Simulation summary

* BiZnI (Cmcm), -1.6% [001] uniaxial strain: r²SCAN+D3(BJ) (remark: without LO-TO splitting) highest-frequency Γ mode without LO–TO splitting 191 cm^-1
* Al6PAs3Sb2 (P-4m2): r2SCAN lowest q = 0 optical phonon frequency ν_opt (minus sign if imaginary) 56.87 cm^-1, Tr(κL)/3 at 300 K 38.47 W/(m·K), lattice thermal conductivity perpendicular to the c axis at 300 K 45.02 W/(m·K), c-axis κ_lat at 300 K 25.37 W/(m·K), κl,avg (300 K, no isotope scattering) 39.17 W/(m·K)
* ordered Sc0.6Al0.4N (R-3m), +3% biaxial strain parallel to (0001): r2SCAN energy relative to the unstrained structure 30.34 meV/atom, average in-plane stress (tensile positive) 15.18 GPa
* potassium tantalate (Pm-3m): PBEsol (remark: without LO-TO splitting) highest-frequency Γ mode without LO–TO splitting 533 cm^-1 [measured: highest zone-centre phonon = 543 cm⁻¹ (powder, 300 K, infrared reflectivity)]
* WMoPtAl9 (P312): PBEsol density of electronic states g(E) within roughly 0.4 eV on either side of the Fermi level 0.380 states/eV per atom, G_VRH 63.20 GPa, Hill Young's modulus EH 165.3 GPa, second-order elastic constant C11 201.2 GPa, second-order elastic constant C12 133.0 GPa, second-order elastic constant C13 84.43 GPa
* BaGa3Al (I4mm): PBEsol bulk modulus B 55 GPa
* Cu2HgSnS4 (I-42m), -2% uniaxial strain along [110]: r2SCAN (remark: without LO-TO splitting) highest-frequency Γ mode without LO–TO splitting 347 cm^-1
* Ga3Zn3Ti (R-3m): HSEsol density of electronic states g(E) within roughly 0.2 eV on either side of the Fermi level 0.233 states/eV per atom
* Al2PtRh (I4/mmm): PBEsol lowest q = 0 optical phonon frequency ν_opt (minus sign if imaginary) 56.20 cm^-1
* PtRh (P4/nmm): PET-OMAD-S (machine-learned potential) bulk modulus B 282 GPa
* CaRuCuSi2 (I-4m2): MACE-MPA-0 (machine-learned potential) volume per atom 17 Å^3/atom
* Cd5S2SeTe2 (I-4m2): AM05+U computed band-gap energy 0.5 eV
* ordered CdS0.5Se0.5 (I41/amd), +0.75% biaxial strain parallel to (001): LDA computed band-gap energy 0.0 eV
* Nb4V (R-3m), at the lattice parameters of VMo4: r2SCAN density of electronic states g(E) within roughly 0.2 eV on either side of the Fermi level 1.369 states/eV per atom, directionally averaged bare plasma frequency 7.938 eV, basal-plane Drude plasma energy ħω_p 7.822 eV, unscreened plasma frequency along c 8.164 eV, (ρλ)_avg over directions 4.472 10⁻¹⁶ Ω m², in-plane ρ0 × λ (⊥ c) 4.555 10⁻¹⁶ Ω m²
* Au2NaKSe2 (Amm2): r²SCAN+D3(BJ) hole eff. mass (directional harmonic avg.) 0.726 mₑ
* WRb3O3F3 (R3): r2SCAN (remark: without LO-TO splitting) highest-frequency Γ mode without LO–TO splitting 919 cm^-1
* magnesium germanium nitride (R-3m), under uniaxial strain of +1% in the [11-20] direction, other dimensions fixed: PET-OMAD-S (machine-learned potential) energy relative to the unstrained structure 1.338 meV/atom, uniaxial tensile stress (negative in compression) 4.416 GPa
* AuScO2 (P63/mmc): r²SCAN+rVV10 computed minimum direct band gap 2.294 eV
* NbMoS2Se2 (P-6m2): rVV10 lowest q = 0 optical phonon frequency ν_opt (minus sign if imaginary) 22.90 cm^-1
* CuYO2 (C2/m): DD-r²SCANH computed band-gap energy 4.6 eV [measured: CuYO2 (phase not stated): optical gap = 3.5 eV]
* ordered GeS0.5Te0.5 (Cm), -0.5% biaxial strain parallel to (001): PET-MAD-S 1.6 (machine-learned potential) (remark: doubtful: it relaxed to a cell whose proportions differ from the given one's by over 8%) Tr(κL)/3 at 300 K 1.914 W/(m·K), κl,avg (300 K, no isotope scattering) 1.935 W/(m·K)
* AgAu2Cu2 (C2/c): EAM (force field) volume per atom 15 Å^3/atom
* ZnFe2CrN (P4/mmm): MACE-MPA-0 (machine-learned potential) volume per atom 11 Å^3/atom
* InAl2BSb4 (R3m): LAK (remark: doubtful: it includes the strain energy of another functional's geometry) formation energy 0.1 eV per atom
* CaZr2Ni2 (I4/mmm): PBEsol+DMFT largest long-lived d-shell local moment in the paramagnetic state 0.032 μB, largest equal-time local magnetic moment of any d shell 1.040 μB, quasiparticle mass renormalisation 1.085
* rutile tin dioxide (P42/mnm), +1.5% biaxial strain parallel to (100): rigid-ion Morse (force field) energy relative to the unstrained structure 5.310 meV/atom, average in-plane stress (tensile positive) 4.688 GPa
* Ga3Sc4Si5 (Cm): r2SCAN lowest q = 0 optical phonon frequency ν_opt (minus sign if imaginary) 87.86 cm^-1
* kotulskite (palladium monotelluride) (P63/mmc), -0.5% biaxial strain parallel to (0001): rev-vdW-DF2 density of electronic states g(E) within roughly 0.2 eV on either side of the Fermi level 0.540 states/eV per atom, Fermi-surface average of vF 5.593 10⁵ m/s, energy relative to the unstrained structure 0.498 meV/atom, average in-plane stress (tensile positive) -0.716 GPa
* Ca2Ge2PAs3 (C2): r2SCAN computed band-gap energy 0.8 eV
* SrZn2GaSi (I4mm), +2.4% uniaxial strain along [100], other dimensions held: r2SCAN density of electronic states g(E) within roughly 0.2 eV on either side of the Fermi level 0.243 states/eV per atom, energy relative to the unstrained structure 4.067 meV/atom, uniaxial tensile stress (negative in compression) 2.797 GPa
* SrMg6Ga2 (P4/mmm): SCAN formation energy -0.2 eV per atom
* SnAg2Ba (R-3m): r²SCAN+SOC formation energy -0.4 eV per atom